First-principles data

AgAuSiSSe2 (space group P21) by SOGGA11-X (remark: doubtful: the cells may differ in a second way, such as a distortion that only some of them made, so their differences needn't come from the stated change) => calculated smallest direct gap 4.735 eV
BaO$_2$Zn (space group P3$_1$21) by r²SCAN => volume 16.8 A^3/atom [measured: volume = 16.84 Å³/atom (diffraction)]
Cu6CoNi (space group P-6m2) by r²SCAN => E$_f$ 0.05 eV atom⁻¹
Ba$_5$Ni$_2$O$_{10}$V (space group I4/mmm) by PBE+U => net spin moment 0.17 μB per atom
Ir$_4$Mg$_2$Si$_4$Sr (space group I$\bar{4}$2m), under an applied pressure of 5 GPa by GGA-PBEsol => volume 17.2 A^3/atom
Ti2Rh (space group I4/mmm), -3% uniaxial strain along [001] by HSE06 => volume 14.8 A^3/atom
Li2 Pb1 Ra1 Se4 (space group I-42m, No. 121) by GGA-PBEsol => lowest zone-centre optic mode frequency (negative when imaginary) 49.87 cm⁻¹
NbRh$_2$Zn (space group I4/mmm) by PET-OMat-S (machine-learned potential) => G$_{VRH}$ 70.01 GPa, VRH Young's modulus 188.4 GPa, C11 256.1 GPa, C12 160.7 GPa, C13 184.0 GPa, C33 264.8 GPa